Task: estimate the GGA-PBE result for the (11$\bar{2}$0) face of wurtzite indium nitride (5.4 Å slab).
Answer: ionization potential 5.18 eV

Task: estimate the PET-OMAD-S+D3(BJ) (machine-learned potential) result for Cd3HgZnTe5 (Cm).
Answer: energy of formation -0.23 eV per atom

Q: What does HSE06@PBE give for the (11-20) surface of Cd2SeTe (R3m) (8.9 Å film)?
A: The calculated smallest direct gap is 2.042 eV.

Experimentally, bulk LaGaO3 (orthorhombic perovskite, Pnma) has a band gap of 4.4 eV.
Task: estimate the RPBE result for the (11$\bar{2}$0) face of rhombohedral lanthanum gallate (R$\bar{3}$c) (5.6 Å slab).
Answer: calculated band gap 2.99 eV

Task: estimate the rigid-ion Morse (force field) result for zirconium titanate (ZrTiO$_{4}$) (I$\bar{4}$m2).
Answer: volume 12.9 Å³ per atom

Q: What does GGA-PBE give for the (100) face of tetragonal hafnium oxide (8.8 Å slab)?
A: The ionization potential is 4.98 eV.

Task: estimate the SCAN result for a sheet of 1T-TiSe2 (P-3m1) (4 layers).
Answer: density of states within about 0.2 eV of the Fermi level 0.227 states/eV per atom

Q: What does DFT-LDA give for the neutral point defect V$_\text{Hf}$ (site 1 of 2) in HfTiSi$_{2}$ (Pmc2$_{1}$) (32 atoms/cell)?
A: The density of states within about 0.4 eV of the Fermi level is 0.424 states/eV per atom.

Task: estimate the WC result for the (100) surface of Au2InSb (P21/m) (11.2 Å film) (remark: doubtful).
Answer: density of states within about 0.2 eV of the Fermi level 0.384 states/eV per atom

As measured, AlN (P63mc) has a volume of 10.43 Å³/atom (diffraction).
Q: What does vdW-DF-C09 give for wurtzite AlN (P63mc)?
A: The volume is 10.6 Å³ per atom.

Task: estimate the r²SCAN result for GaAlN$_{2}$ (P3m1).
Answer: calculated band gap 3.40 eV

Task: estimate the GGA-PBE result for a (10-10) film of RuAl2 (about 15 Å thick ({211} on the underlying cubic axes), with Ge for the outermost Al).
Answer: work function 4.51 eV

Task: estimate the rev-vdW-DF2 result for a sheet of Ge$_{4}$S$_{2}$SeTe (Cm) (2 layers thick) (remark: doubtful).
Answer: electron affinity 4.00 eV

Task: estimate the GGA-PBEsol result for Zn substituting for Ga (site 2 of 5) in InGa5As6 (P3m1) (1 in 20).
Answer: substitution energy 0.50 eV

Task: estimate the HSE06@PBE result for the (11$\bar{2}$0) face of Zn$_{3}$STe$_{2}$ (P3m1) (4.1 Å slab).
Answer: calculated smallest direct gap 3.473 eV

Q: What does GGA-PBE give for the neutral point defect In$_\text{Ga}$ (site 3 of 5) in InGa$_{5}$N$_{6}$ (Pm) (24 atoms/cell)?
A: The calculated widest gap near the Fermi level is 0.834 eV and the calculated gap between filled and empty levels is 0.834 eV.